compound & symmetry & case & theory & average volume per atom [Å³/atom] & experimental value \\
\hline
F2Fe2OSe2Sr2 & I4/mmm, no. 139 & - & MACE-MPA-0 (machine-learned potential) & 18.5 & - \\
GaAl3N2As2 & P3m1 & - & r2SCAN meta-GGA & 16.2 & - \\
L12 Pt3Ti & - & ε_[111] = -2%, uniaxial & LAK & 15.4 & unstrained Pt3Ti (Pm-3m): volume 14.80 Å³/atom (diffraction) \\
PdAuZn & Cm & -2.25% biaxial strain in the (001) plane & PET-OMat-S (machine-learned potential) & 15.5 & - \\
Cl3H3SSe2Zr3 & Cm, no. 8 & - & r2SCAN+D3(BJ) & 17.6 & - \\
AgCa8Zn3 & P422, no. 89 & - & r2SCAN+SOC & 31.0 & - \\
fluorite-type O2Sn & Fm-3m, no. 225 & - & SevenNet-l3i5 (machine-learned potential) & 11.3 & O2Sn (P42/mnm): volume 11.92 Å³/atom (diffraction) \\
InLiNa4O4 & C2, no. 5 & - & DFT (PBEsol) & 14.4 & - \\
AlCuSe4Si & I-4, no. 82 & - & r2SCAN meta-GGA & 22.7 & - \\
B2LaNi & Amm2, no. 38 & - & r2SCAN meta-GGA & 15.5 & - \\
AcNa2S4Y & P2/m, no. 10 & at 1.5 GPa & PET-MAD-S 1.6 (machine-learned potential) & 24.0 & - \\
post-perovskite MgGeO3 & Cmcm & +1% biaxial strain in the (010) plane & rMS-RPBEl & 9.6 & unstrained MgGeO3 (C2/c): volume 10.88 Å³/atom (293 K, diffraction) \\